Calculated properties

Experiment gives unstrained GaAs (F-43m) a highest zone-centre phonon of 267.5 cm⁻¹ (zone-centre TO phonon).
Q: What does Tersoff (force field) give for zinc-blende GaAs (F-43m) (-1% biaxial strain in the (110) plane) (remark: without LO-TO splitting)?
A: The top optical phonon is 356 cm⁻¹.